Simulation summary

* MgAu2In (No. 225): r²SCAN average volume per atom 18.6 Å³/atom
* YCu5Al7 (No. 44): r²SCAN average volume per atom 14.6 Å³/atom
* RbK2MnH6 (Fm-3m): r²SCAN average volume per atom 15.5 Å³/atom
* NiSi (No. 59): r²SCAN average volume per atom 11.3 Å³/atom; vs experimental value: NiSi (Pnma): volume 12.15 Å³/atom (diffraction)
* ScIr5P (P4/mmm): r²SCAN average volume per atom 14.8 Å³/atom
* Cs2SrSnO4 (No. 82): r²SCAN average volume per atom 23.5 Å³/atom
* PdInTe4 (No. 12): r²SCAN+rVV10 average volume per atom 27.3 Å³/atom
* RbIn2UBr8 (P2/m): r²SCAN+rVV10 average volume per atom 37.1 Å³/atom
* Sc4CoRhCu2 (R-3m): r²SCAN average volume per atom 16.6 Å³/atom
* SnS2 (No. 194): r²SCAN+rVV10 average volume per atom 25.8 Å³/atom
* Ti2Co6C (Fm-3m): r²SCAN average volume per atom 10.6 Å³/atom
* Nb2PtAu (No. 139): r²SCAN average volume per atom 16.7 Å³/atom
* LaSc2Ge4 (No. 71): r²SCAN average volume per atom 21.6 Å³/atom
* Pd3Pt3In2 (No. 47): r²SCAN average volume per atom 16.1 Å³/atom
* RuI2Cl2 (No. 65): r²SCAN+rVV10 average volume per atom 28.1 Å³/atom
* Fe2Sb (No. 139): r²SCAN average volume per atom 16.4 Å³/atom
* Hf2ZrCu9 (R-3m): r²SCAN average volume per atom 14.0 Å³/atom
* CsIn2Br3 (No. 26): r²SCAN+rVV10 average volume per atom 36.1 Å³/atom
* Sr5Ag2Au (No. 140): r²SCAN average volume per atom 34.7 Å³/atom
* Tl2SrGeI6 (No. 146): r²SCAN+rVV10 average volume per atom 42.6 Å³/atom
* SrCd3O4 (Cmmm): r²SCAN average volume per atom 13.9 Å³/atom
* WPt2Zn (No. 123): r²SCAN average volume per atom 14.8 Å³/atom
* ordered Mg0.5Zn0.5Te (No. 122): r²SCAN+rVV10 average volume per atom 30.7 Å³/atom
* NaI·H2O (No. 51): r²SCAN+rVV10 average volume per atom 18.3 Å³/atom